Computed values

Formula  Symmetry  Case  Method  Remark  Result  experimental value
TeO3  R-3c  +3% uniaxial strain along [0001]  DFT-PBEsol  -  average volume per atom 11.7 A^3/atom  unstrained TeO3 (R-3c): volume = 11.27 Å³/atom (diffraction)
CdTl$_4$P$_4$S  R3m  using the CdIn$_4$P$_4$S cell parameters  PET-OMAD-S (machine-learned potential)  -  lowest Γ-point phonon frequency excluding acoustic modes (imaginary reported as negative) 25.19 cm-1  -
GaAlB$_2$Sb$_4$  Cm  -  DFT-r2SCAN  -  average Sb-site bond length (first coordination sphere) 2.338 Å  -
Zr$_6$CN$_5$  P-3m1  -  DFT-HSE06  -  lowest Γ-point phonon frequency excluding acoustic modes (imaginary reported as negative) 96.49 cm-1  -
LiMgTeI  R3m  -  DFT (LDA)  -  average volume per atom 31.7 A^3/atom  -
Ba$_2$ZnH$_6$  P-3m1  +2.4% (0001) biaxial strain, out-of-plane dimension fixed  r2SCAN+D4  -  static dielectric constant κ 16.9  -
Li$_3$WO$_3$F$_3$  R3  -  DFT-PBEsol  -  static dielectric constant κ 10.8  -
MgSc2GeO6  R3  -  DFT-r2SCAN  doubtful  directionally averaged hole effective mass (harmonic mean) 2.345 m_e  -
LaLu2Cu  P4mm  -  BEEF-vdW  -  ΔH$_f$ -0.07 eV atom⁻¹  -
V$_3$Ge$_2$Sn  P3m1  -  PBEsol+SOC  doubtful  magnetic moment per atom 0.31 μB per atom  -
Ti$_3$SbGa$_2$N$_2$  P3m1  -  DFT-r2SCAN  without LO-TO splitting  ω$_{max}$(Γ) 592 cm-1  -
PdNi$_2$Ge$_4$  R-3m  under biaxial strain of +4.5% in the (0001) plane  DFT-r2SCAN  -  lowest Γ-point phonon frequency excluding acoustic modes (imaginary reported as negative) 50.84 cm-1  -